Ba2SrMg intermetallic (F-43m, No. 216)
functional: MACE-MPA-0 (machine-learned potential)
volume per atom: 47.5 Å³/atom

Cu3Au-type SnPt3, +1% biaxial strain parallel to (111)
functional: LDA
volume per atom: 16.0 Å³/atom
observed: unstrained SnPt3 (Pm-3m): volume = 16.00 Å³/atom (diffraction)